First-principles data

1. UAs in Pm-3m: r2SCAN ΔH_f -0.96 eV atom⁻¹ [experimental value: UAs (Fm-3m): formation enthalpy -1.214 eV/atom (298.15 K, National Bureau of Standards selected thermochemical value)]
2. Ta3In2Se6 in R32, no. 155: PBEsol ΔH_f -0.73 eV atom⁻¹
3. Nb6CoRh in Pm-3: PBEsol ΔH_f -0.18 eV atom⁻¹
4. Ge2PbSe2Te2 in C2/m, no. 12: mBEEF (remark: doubtful: it includes the strain energy of another functional's geometry) ΔH_f 0.01 eV atom⁻¹
5. PtPdSi2 in R3m: PBEsol ΔH_f -0.38 eV atom⁻¹
6. BaMnSb2O8 in C2/m, no. 12: PBEsol ΔH_f -1.67 eV atom⁻¹
7. CrN in P6_3mc, no. 186: r2SCAN ΔH_f -0.51 eV atom⁻¹ [experimental value: CrN (fcc, Fm-3m): formation enthalpy -123.5 kJ/mol, or -0.64 eV/atom (298 K)]
8. La2Ni3ZnSb4 in P-4m2, no. 115: PBEsol ΔH_f -0.65 eV atom⁻¹
9. BeS in P4_2/mnm, no. 136: BEEF-vdW ΔH_f -1.06 eV atom⁻¹ [experimental value: BeS (zincblende, F-43m): formation enthalpy -56 kcal/mol (298.15 K, solution calorimetry)]
10. HfNbCrN3 in C2/c, no. 15: MS-PBEl (remark: doubtful: it includes the strain energy of another functional's geometry) ΔH_f -1.02 eV atom⁻¹
11. Hf4InGe in Cmmm, no. 65: PET-MAD-S 1.6 (machine-learned potential) ΔH_f -0.26 eV atom⁻¹
12. W3MoS6Se2 in P3m1, no. 156: PBEsol (remark: doubtful: it includes the strain energy of another functional's geometry) ΔH_f -0.88 eV atom⁻¹